When chalcostibite CuSbS2 (biaxial ε_∥ = -2.4%, (100) plane) is calculated with GGA-PBEsol, the lowest zone-centre optic mode frequency (negative when imaginary) is 30.65 cm⁻¹, the average lattice thermal conductivity at room temperature is 3.964 W m-1 K-1 and the orientation-averaged phonon thermal conductivity at room temperature for isotopically pure material is 3.983 W m-1 K-1. Experimentally, unstrained CuSbS2 (Pnma) has a thermal conductivity of 1.5 W/(m K) (300 K).
When LiCu3 (Pm-3m) is calculated with HSEsol, the lowest zone-centre optic mode frequency (negative when imaginary) is 168.0 cm⁻¹.
When LaZn3Ge (I4mm, tetragonal) is calculated with GGA-PBEsol, the lowest zone-centre optic mode frequency (negative when imaginary) is 75.60 cm⁻¹, the e-ph resistivity at room temperature (I ∥ ab) is 19.39 μΩ·cm, the phonon-limited electrical resistivity ρ_c at room temperature is 48.94 μΩ·cm, the λ_ep is 0.295 and the electron MFP at room temperature is 10.26 nm.
We ran r²SCAN on InAl3P2Sb2 (Cm) (+1% biaxial strain in the (001) plane) and found that its lowest zone-centre optic mode frequency (negative when imaginary) is 57.51 cm⁻¹.
When BaSr5SSe3Te2 (Cm) (-2.4% uniaxial strain along [100], other dimensions held) is calculated with HSE, the lowest zone-centre optic mode frequency (negative when imaginary) is 49.08 cm⁻¹.
We ran r2SCAN+D3(BJ) on SiBr2Cl (C2/m, monoclinic) and found that its lowest zone-centre optic mode frequency (negative when imaginary) is 22.47 cm⁻¹.
We ran r²SCAN on AuCd4 (I4/mmm, tetragonal) and found that its lowest zone-centre optic mode frequency (negative when imaginary) is 45.59 cm⁻¹.
When Mg3TaN3 (Cmcm) is calculated with GGA-PBEsol, the lowest zone-centre optic mode frequency (negative when imaginary) is 17.66 cm⁻¹.